Computed values

1. hexagonal GaScHf4N2 in P-6m2, -1% uniaxial strain along [1-100]: GGA-PBEsol volume 16.0 Å3/atom
2. tetragonal CuLi8 in I4/mmm, +1% biaxial strain in the (100) plane: r²SCAN (remark: doubtful) volume 17.9 Å3/atom
3. orthorhombic La2MgO4 in Cmce: MACE-MPA-0 (machine-learned potential) volume 14.0 Å3/atom
4. hexagonal InPd in P6/mmm: SCAN+rVV10 volume 20.0 Å3/atom
5. hexagonal LiBaSi in P6_3/mmc: MACE-MPA-0 (machine-learned potential) volume 29.7 Å3/atom
6. monoclinic Ni2Pd2CoMn in P2/m: HSE (remark: doubtful) volume 13.6 Å3/atom
7. trigonal Pb3P2Se6 in P-3, -1% uniaxial strain along [1-100]: GGA-PBEsol volume 27.7 Å3/atom
8. tetragonal Pd6ZrLa in P4/mmm: MACE-MPA-0 (machine-learned potential) volume 17.7 Å3/atom
9. tetragonal Zn2WHf5 in I4/mmm: MS-B86bl volume 18.8 Å3/atom
10. tetragonal Fe9PdPt2 in P4/mmm, -1% uniaxial strain along [001]: EAM (force field) volume 12.2 Å3/atom
11. orthorhombic Mg3Cd2S3Se2 in Imm2, +1.6% biaxial strain in the (010) plane: PET-MAD-S 1.6+D3(BJ) (machine-learned potential) volume 25.1 Å3/atom
12. Ta8CoPd3 in P4/mmm: EAM (force field) (remark: doubtful: it relaxed to a cell whose proportions differ from the given one's by over 8%) volume 16.4 Å3/atom
13. SnSe in P63/mmc: r²SCAN volume 27.6 Å3/atom; vs expt.: SnSe (Fm-3m): volume = 27.27 Å³/atom (diffraction)
14. orthorhombic AlCuAgNi in Pmmm, +3% biaxial strain in the (001) plane: PET-MAD-S 1.6 (machine-learned potential) volume 13.5 Å3/atom
15. rhombohedral CdBaSeTe in R3m: GGA-PBEsol volume 31.0 Å3/atom
16. orthorhombic Ga4AuAgLa2 in Amm2: SG4 volume 20.4 Å3/atom
17. tetragonal AlFeGe in I4mm: HSE volume 13.0 Å3/atom
18. hexagonal AlMo3C2 in P6_3/mmc: GGA-PBEsol volume 12.2 Å3/atom
19. hexagonal V2Ba3O3S4 in P6_3: GGA-PBEsol volume 21.4 Å3/atom; vs expt.: volume = 22.12 Å³/atom (293 K, diffraction)
20. Zn2Hg3S2Te3 in Imm2, at 6 GPa: r²SCAN volume 22.0 Å3/atom
21. hexagonal Sn2GeC in P-6m2: GGA-PBEsol volume 22.8 Å3/atom
22. NbMo8 in I4/mmm: PET-OMat-S (machine-learned potential) volume 16.0 Å3/atom
23. C15 ZrCo2 in Fd-3m: GGA-PBEsol volume 13.1 Å3/atom; vs expt.: volume = 13.89 Å³/atom (diffraction)
24. hexagonal HfS2 in P6_3/mmc: r²SCAN+D3(BJ) volume 22.1 Å3/atom